Computed values

Task: estimate the PBEsol+D3(BJ) result for naphthalene (C10H8).
Answer: average volume per atom 9 A^3/atom
Experimentally, C10H8 (P21/c) has a volume of 9.51 Å³/atom (293 K, diffraction).